Computed values

| formula | space group | theory | remark | average volume per atom [Å³ per atom] | lab value |
|---|---|---|---|---|---|
| Cs4Se2Te3S | P1 | MACE-MPA-0 (machine-learned potential) | - | 45.8 | - |
| Ta2MoWS8 | Pmm2, orthorhombic | HSE06+D3(BJ) | - | 17.5 | - |
| Ba2SrAu6 | P6/mmm, hexagonal | PET-OMAD-S (machine-learned potential) | - | 26.3 | - |
| Zn3Al | P4/mmm, tetragonal | GGA-PBEsol | - | 14.7 | - |
| ScAgTe2 | P-42_1m, tetragonal | HSE06 hybrid DFT | - | 26.8 | - |
| SrYPb6 | Fm-3m, cubic | SCAN | - | 29.5 | - |
| Sr6LiMgPd6 | C2/m | PET-MAD-S 1.6 (machine-learned potential) | - | 25.7 | - |
| Zr4Nb4Ni | I4/mmm | PET-OMat-S (machine-learned potential) | - | 19.3 | - |
| elpasolite cesium silver bismuth bromide | - | GGA-PBEsol | - | 35.0 | - |
| clinopyroxene NaFeGe2O6 | - | r2SCAN meta-GGA | not the ground state | 11.8 | - |
| Ta4AlGe | I422, tetragonal | GGA-PBEsol | - | 16.6 | - |
| Rb4I3BrF4 | Amm2 | SevenNet-l3i5 (machine-learned potential) | - | 30.7 | - |
| BaCuAgO2 | C2/c, monoclinic | PBEsol+D3(BJ) | - | 16.4 | - |
| Pt2Pd8Sn | C2/m, monoclinic | r2SCAN meta-GGA | - | 15.3 | - |
| Ti2PtAgAl2 | P-6m2, hexagonal | PET-OMat-S (machine-learned potential) | - | 16.0 | - |
| Hf2CoNi6 | C2/m | PET-OMat-S (machine-learned potential) | - | 12.6 | - |
| FeCo3Ni8 | P-31m, trigonal | HSE06 hybrid DFT | doubtful: the cell isn't fully relaxed | 11.3 | - |
| Ta2NbGa2 | P4/mbm, tetragonal | r2SCAN+SOC | - | 16.5 | - |
| Hf3Pd5 | P4/mmm, tetragonal | r2SCAN meta-GGA | - | 17.2 | - |
| KTlCl4 | I4_1/a, tetragonal | WC | - | 30.5 | volume = 30.33 Å³/atom (diffraction) |
| CaNb3O8 | Cm, monoclinic | GGA-PBEsol | - | 14.1 | - |
| Sr3HfRu2O9 | P-3m1, trigonal | GGA-PBEsol | - | 12.5 | - |
| Hg2MgO3 | Cmc21 | GGA-PBEsol | - | 15.4 | - |
| Sr3CaSn2O8 | Amm2 | HSE06 hybrid DFT | - | 14.6 | - |